Simulation summary

According to r²SCAN, from the optical spectrum, LaZnO (space group R-3m) has an ωp,intra of 3.64 eV.
At the r²SCAN+D4, for the best-conducting or the mean polarisation level, titanium diselenide (TiSe2) (space group R-3m) (wavelength: 700, thickness: 10) shows a ħω at interband Im ε = 1 (best-conducting or mean polarization) of 0.41 eV.
According to r2SCAN, Sc3SiSe2(131) surface (space group C2/c) has an E_vac − EF of 3.49 eV.
At the r2SCAN level, CaGa2N2 (space group R-3m) shows a magnetic moment of 0.00 Bohr magnetons per atom.
At the r2SCAN level, TaWGe (space group P-62m) shows a volume of 15.9 A^3/atom.
According to r2SCAN, LiMgTi2TaC2O3 (space group R3m) has a shear elastic modulus of 90 GPa and a Young's modulus E of 230 GPa.
According to r²SCAN+rVV10, BiMgSe2 (space group R-3m) has a plasma frequency along the a axis of 5.52 eV, a plasma frequency along the b axis of 5.52 eV, a plasma frequency ωp along c of 1.58 eV and a largest plasma energy ħω_p along any direction of 5.52 eV.
According to r2SCAN, Sc3Al8Ge (space group C2/m) has a magnetic moment of 0.00 Bohr magnetons per atom.
According to HSE06, AgNbS2 (space group R3m) (carriers: both) has a smallest HSE06 direct gap between the top two valence bands near the band edge of 2.37 eV, an electron–hole directional contrast (HSE06) of 2.6 and an average effective mass of the heavier carrier (HSE06) of 0.63 m_0.
According to r²SCAN+rVV10, BiTh2Te3(100) surface (space group P-4m2) has a surface energy γ of 0.49 J/m^2.
According to r2SCAN, NaMgB4 (space group P6/mmm) has an E_form of 0.02 eV/atom.
According to HSE06, La3Cu3Bi4 (space group I-43d) has a magnetic moment of 0.00 Bohr magnetons per atom.
According to r²SCAN+rVV10, the (111) surface of PbAs2Te4 (space group C2/m) has a surface energy γ of 0.27 J/m^2.
According to r2SCAN, WMoO6 (space group Pc) has a magnetic moment of 0.00 Bohr magnetons per atom.
At the r2SCAN level, In2Al2Bi3As (space group Cmm2) (remark: with spin-orbit coupling) shows a signed distance to the hull of all other phases (positive above) of 95 meV atom⁻¹.
According to HSE06, chalcopyrite copper gallium telluride has a computed minimum direct band gap of 1.39 eV. Measurements on it find a band gap of 1.2 eV.
According to PBEsol, RuZn5 (space group P-62m) has a density of 8.77 g/cm^3, a signed distance to the hull of all other phases (positive above) of 103 meV atom⁻¹ and a total density of states (TDOS) at EF of 0.41 per eV per atom.
At the r²SCAN+rVV10 level, RaPrCuS3 (space group Pnma) shows a volume of 24.0 A^3/atom.
At the r²SCAN+rVV10 level, Rb2Tl2HgMn5Te8 (space group P2_12_12) shows a magnetic moment of 0.00 Bohr magnetons per atom.
According to r2SCAN, MgZnGe (space group P4/nmm) has an E_form of -0.12 eV/atom.
According to r²SCAN+D4, Th2CH2 (space group P-3m1) has a minimum plasma frequency over all directions of 3.44 eV, a largest plasma energy ħω_p along any direction of 3.81 eV, a plasma frequency along the a axis of 3.44 eV, a plasma frequency along the b axis of 3.44 eV, a plasma frequency ωp along c of 3.81 eV and a √⟨v_F²⟩ of 5.88 10⁵ m/s.
According to r²SCAN+rVV10, Li6La4Se7 (space group R-3m) has a density of 4.93 g/cm^3, a signed distance to the hull of all other phases (positive above) of 16 meV atom⁻¹, an E_coh per atom of 4.48 eV/atom and a total density of states (TDOS) at EF of 0.22 per eV per atom.
At the r²SCAN+rVV10 level, Fe2HfGe(110) surface (space group Fm-3m) (no spin) shows a surface energy γ of 2.72 J/m^2.
According to r2SCAN, YRuBeB (space group Pna2_1) has an incompressibility of 154 GPa.